compound; symmetry; case; method; remark; result; observed
AgHf₂O₆Sb; R3; -; PBE; doubtful: the result may have an error that comes from the set-up or the analysis; avg. 1NN shell distance (Hf site) 2.070 Å; -
AlNbSe₂Te₂; P6̄m2; -; r2SCAN; -; near-Fermi-level density of states (DOS, window half-width ≈ 0.2 eV) 1.072 states/eV per atom; -
Be₃Cd₃SSe₅; P3m1; -; PBEsol+D3; -; CBM effective mass 0.15 m0; -
In5Al2N7; C2; +1.6% biaxial strain in the (001) plane; PBE0@PBE; -; theoretical lowest direct bandgap 1.993 eV; -
TiCoNi3Si10; R3m; -; r2SCAN; doubtful: it includes the strain energy of another functional's geometry; formation energy -0.35 eV atom⁻¹; -
rock-salt TaC; Fm-3m; -; PBEsol; -; "lattice parameter along the a axis 4.445 Å; theoretical density 14.60 g/cm^3; mean NN distance 2.222 Å"; a = 4.45 Å, density = 14.5 g/cm³ (cubic, 293 K)
Cd₂Li₂NP; R3m; -; PBE+D3(BJ); -; theoretical band gap Eg 0.00 eV; -
Ir (iridium); -; -; PBE; -; B0 349 GPa; bulk modulus = 355 GPa (fcc)
MoNTi; I4̄m2; [001] axis strained uniaxially by +1%; PBEsol; -; mean transverse strain ε_trans -0.236 %; -
LuAuGe; P63mc; +0.75% uniaxial strain along [11-20]; AM05; -; "total energy per atom referenced to zero strain 0.497 meV atom⁻¹; uniaxial tensile stress (negative in compression) 1.010 GPa"; -
MoO₆Re; P6/mmm; biaxially strained by +1% in the (101̄0) plane; PET-MAD-S 1.6 (machine-learned potential); -; "total energy per atom referenced to zero strain 3.870 meV atom⁻¹; mean biaxial stress (tension positive) 4.196 GPa"; -
CFO₃RbZn; P6̄m2; -; LDA; -; formation energy -1.89 eV atom⁻¹; -
rhombohedral BTO; R3m; ε_biax = +3% in the (0001) plane, all other strains zero; PBEsol; -; theoretical lowest direct bandgap 3.033 eV; unstrained BaTiO3 (P4mm): smallest direct gap = 3.05 eV (298 K, optical absorption)
AlRu₂W; P4/mmm; -; PBE; -; V/N 14.2 Å^3/atom; -
GaN₄Sc₃; I4/mmm; -; LAK; doubtful: it includes the strain energy of another functional's geometry; ΔE relative to the P4/mmm configuration 14.45 meV atom⁻¹; -
AgBiK₂; Cmcm; [100] axis strained uniaxially by -0.75%; PET-OMAD-S (machine-learned potential); -; "total energy per atom referenced to zero strain 0.195 meV atom⁻¹; uniaxial tensile stress (negative in compression) -0.247 GPa"; -
Si (silicon); Pm3̄m; -; vdW-DF-cx; -; V/N 16.4 Å^3/atom; Si (Fd-3m): volume = 20.02 Å³/atom (diffraction)
GeSiTe₈W₂; Pmmm; -; PBEsol; -; formation energy 0.33 eV atom⁻¹; -
CrN₂W; R3̄m; -; PET-OMat-S (machine-learned potential); not the ground state; V/N 9.5 Å^3/atom; -
Mg₃O₄Zn; Pm3̄m; [111] axis strained uniaxially by +2.4%; RPBE; -; theoretical lowest direct bandgap 2.836 eV; -
LiCu; Pm-3m; -; MACE-MPA-0 (machine-learned potential); -; "elastic modulus C11 36.32 GPa; elastic modulus C12 52.76 GPa; elastic modulus C44 42.37 GPa"; -
Mn2SbPb; P-6m2; -; PET-OMat-S (machine-learned potential); without LO-TO splitting; highest-frequency Γ mode without LO–TO splitting 208 cm⁻¹; -
Ba2FeTaO6; Fm-3m; -; PBE+U; -; largest on-site spin moment 4.136 Bohr magnetons; -
Co₂Fe₂NiPd₃; P2/m; -; WC; -; net spin moment 1.41 μB/atom; -
GeO₄Si; Cmmm; ε_biax = +2% in the (100) plane, all other strains zero; PBEsol; -; "mean NN distance 1.825 Å; minimum first-shell distance around Si 1.806 Å; longest Si–neighbour distance in the first coordination sphere 1.830 Å"; -
Cd6Se5Te; Cm; +0.8% biaxial strain in the (100) plane; PET-MAD-S 1.6 (machine-learned potential); -; V/N 30.1 Å^3/atom; -
Ge₇Si₄Sn; Cm; biaxially strained by -1.5% in the (010) plane; PET-OMat-S (machine-learned potential); -; V/N 23.0 Å^3/atom; -
NbS₄Ta; P6̄m2; -; PBE+D3(BJ); -; formation energy -1.16 eV atom⁻¹; -
Al2PSb; R3m; on the lattice of Al2PAs; PBE; without LO-TO splitting; highest-frequency Γ mode without LO–TO splitting 475 cm⁻¹; -
AlN₄Sc₃; Cmmm; [001] axis strained uniaxially by -1%; r2SCAN; -; V/N 10.6 Å^3/atom; -
N₃TiWZr; P3m1; -; PBEsol; -; V/N 10.3 Å^3/atom; -
2H-tungsten diselenide; -; [112̄0] axis strained by +3%, remaining dimensions unchanged; PBE+D3(BJ); without LO-TO splitting; highest-frequency Γ mode without LO–TO splitting 301 cm⁻¹; unstrained WSe2 (P63/mmc): highest zone-centre phonon = 310 cm⁻¹ (resonant Raman scattering)